* Sn3PtTe8 (space group P-3m1): HSEsol calculated band gap 0.00 eV
* indium(III) phosphide (InP), ε = +1.5% along [110], all other strain components zero: HSE06@PBE calculated band gap 1.12 eV; vs measured: unstrained InP (sphalerite, F-43m): band gap = 1.35 eV (at Γ)
* TiGeO4 (space group Pnc2), cell parameters taken from SnGeO4: GGA-PBEsol calculated band gap 2.06 eV
* PdNi3GeSi3 (space group Pm), -0.75% (100) biaxial strain: GGA-PBE calculated band gap 0.00 eV
* aluminium arsenide (AlAs), under uniaxial strain of -1.2% in the [001] direction: GW (G0W0 from PBE) calculated band gap 1.94 eV; vs measured: unstrained AlAs (F-43m): band gap = 2.16 eV
* WZrSi2 (space group Pmc21): r2SCAN meta-GGA calculated band gap 0.00 eV
* MgZnO2 (space group Cm): HSE06+D3(BJ)-ATM calculated band gap 3.79 eV; vs measured: Mg0.5Zn0.5O (alloy): band gap = 4.5 eV (film)
* cadmium metastannate (CdSnO3) (space group R32): GGA-PBEsol calculated band gap 0.29 eV; vs measured: CdSnO3 (Pnma): optical gap = 3.0 eV (at an unstated temperature)